First-principles data

crystal, space group, functional, remark, formation energy [eV atom⁻¹], experimental value
BaMgTiSe4, P4/nbm, DFT (r2SCAN), -, -1.64, -
CdGeAsP, "I2_12_12_1, No. 24", DFT (PBEsol), -, -0.07, -
ZrMoCN, "P31m, No. 157", AM05, doubtful: it includes the strain energy of another functional's geometry, -0.55, -
Mg2CuGaSe4, "I-42m, No. 121", PET-OMAD-S (machine-learned potential), -, -0.81, -
Hf2InN2, "P2/m, No. 10", HSE06+D3(BJ), -, -1.15, -
Mg2TiO4, C2/m, SevenNet-0 (machine-learned potential), -, -2.82, "Mg2TiO4 (alloy, Fd-3m): formation enthalpy -2163 kJ/mol (298 K, quoted from thermochemical tables)"
Ca4CdAs, P4/mmm, optB88-vdW, -, -0.61, -
PtCuPS2, "Cmc2_1, No. 36", PET-OMat-S (machine-learned potential), -, -0.44, -
FrCsAgGaF6, "F-43m, No. 216", DFT (r2SCAN), -, -2.68, -
TiW2N3, "P6_3mc, No. 186", WC, doubtful: it includes the strain energy of another functional's geometry, -0.64, -
hexagonal Co2Ge, P63/mmc, SevenNet-l3i5 (machine-learned potential), -, -0.14, -
BeInAlSe4, "I-4, No. 82", MACE-MPA-0 (machine-learned potential), -, -0.73, -
Pd3Si2, "P-3m1, No. 164", DFT (LDA), -, -0.54, -
CaPt4Ag, F-43m, SCAN, doubtful: it includes the strain energy of another functional's geometry, -0.65, -
C11b TaNi2, -, RPA@r2SCAN, -, -0.29, -
ordered Zn0.75Cd0.25O2, "R-3, No. 148", hybrid DFT (HSE06), -, -0.69, -
LiKAl2S4, "I-4, No. 82", DFT (r2SCAN), -, -1.43, -
post-perovskite MgSiO3, -, MACE-MPA-0 (machine-learned potential), -, -2.70, "MgSiO3 (enstatite, Pbca): formation enthalpy -1548.9 kJ/mol (298 K)"
K3LuBr6, "R3, No. 146", SevenNet-l3i5 (machine-learned potential), -, -1.93, -
PtAg2Zn3, "P4/mmm, No. 123", PET-MAD-S 1.6 (machine-learned potential), -, -0.25, -
Ca2CoPt3, "C2/m, No. 12", DFT (LDA), doubtful: it includes the strain energy of another functional's geometry, -0.77, -
RbCuZnSe2, "Cmme, No. 67", DFT (r2SCAN), -, -0.83, -
LiScNiGe, "F-43m, No. 216", mBEEF, -, -0.67, -
Ti3Al5, "Cmmm, No. 65", DFT (LDA), doubtful: it includes the strain energy of another functional's geometry, -0.41, -